Computed values

Calculations on SrCu2Ga [R-3m, #166] (-1% uniaxial strain along [0001]) with DFT (r2SCAN) yield a D(E) averaged from about 0.2 eV below to about 0.2 eV above E_F of 0.451 states/eV per atom, an average v_F of 6.485 10⁵ m/s, an elastic strain energy of 0.820 meV atom⁻¹ and a uniaxial stress (tension positive) of -0.980 GPa.
With SevenNet-0 (machine-learned potential), we obtain for BaHfNi4Al6 [P6/mmm] a V/N of 16.3 A^3/atom.
With RPBE, we obtain for HfNiAl2 [I4/mmm, #139] (at 4.5 GPa) a V/N of 15.4 A^3/atom.
Calculations on niccolite (nickel arsenide) (on the lattice of MnAs) with DFT (r2SCAN) yield a magnetization M of 0.00 Bohr magnetons per atom.
Calculations on NdCo8As2 [C2/m, #12] with DFT (PBE) yield a cell parameter a of 10.92 Å, a cell length b of 3.780 Å, a lattice parameter c of 8.908 Å and a β (conventional cell) of 126.4 °.
Calculations on PdNi6AgIn4 [Pmm2] (+0.75% biaxial strain in the (001) plane) with DFT (PBE) yield a cell parameter a of 4.465 Å, a cell length b of 5.224 Å, a lattice parameter c of 8.810 Å, a density ρ of 8.287 g/cm³, a mean nearest-neighbour distance of 2.570 Å and a shortest In–X distance (X in the first shell) of 2.579 Å.
Calculations on Cs2O (caesium oxide) [R-3m, #166] with DFT (r2SCAN) (remark: doubtful) yield a reciprocal of the direction-averaged inverse hole effective mass of 3.737 m_e.
With r2SCAN+D3(BJ)-ATM, we obtain for CuScPCl [R3m, #160] (on the lattice of CuScAsCl) (remark: doubtful) a D(E) averaged from about 0.2 eV below to about 0.2 eV above E_F of 0.573 states/eV per atom.
Calculations on HfTiN2 [P4/mmm, #123] (+1.5% biaxial strain in the (001) plane) with DFT (PBEsol) yield a V/N of 10.7 A^3/atom.
Calculations on vacancy-ordered double perovskite rubidium hexachlorotellurate (-1.2% biaxial strain in the (001) plane) with GLLB-SC (remark: doubtful) yield a reciprocal of the direction-averaged inverse hole effective mass of 2.342 m_e.
With PBE+D3(BJ), we obtain for CrO3 (chromium(VI) oxide) [Ama2, #40] a cell parameter a of 5.749 Å, a cell length b of 8.478 Å, a lattice parameter c of 4.783 Å, a density ρ of 2.849 g/cm³ and a mean nearest-neighbour distance of 1.626 Å. As measured, it has a = 5.74 Å (oC16, on the paper's own axes) and a density of 2.74 g/cm³.
With DFT (PBE), we obtain for CoPd2Au2Cu [Pm, #6] (+1% biaxial strain in the (001) plane) a spin polarization around the Fermi energy of -58.97 %, a maximum local spin moment of 1.980 Bohr magnetons, an elastic strain energy of 2.192 meV atom⁻¹ and a mean in-plane stress (negative in compression) of 2.337 GPa.
Calculations on Cu2AuAg [Pmm2, #25] (+1% biaxial strain in the (001) plane, other dimensions held) with DFT (PBEsol) yield an elastic strain energy of 2.687 meV atom⁻¹ and a mean in-plane stress (negative in compression) of 3.186 GPa.
With HSE06@PBE, we obtain for YGa2Al3N6 [P3m1, #156] a calculated band gap of 3.31 eV.
With DFT (PBE), we obtain for CoMnP [P-62m, #189] a magnetization M of 1.01 Bohr magnetons per atom. As measured, CoMnP (Pnma) has a net moment of 1.01 μB/atom (from the magnetisation).
With TPSS, we obtain for SrO (strontia) [Fm-3m, #225] (on the lattice of BaO) a calculated band gap of 2.71 eV. As measured, unstrained SrO (NaCl type, Fm-3m) has a band gap of 6.0 eV (approximate).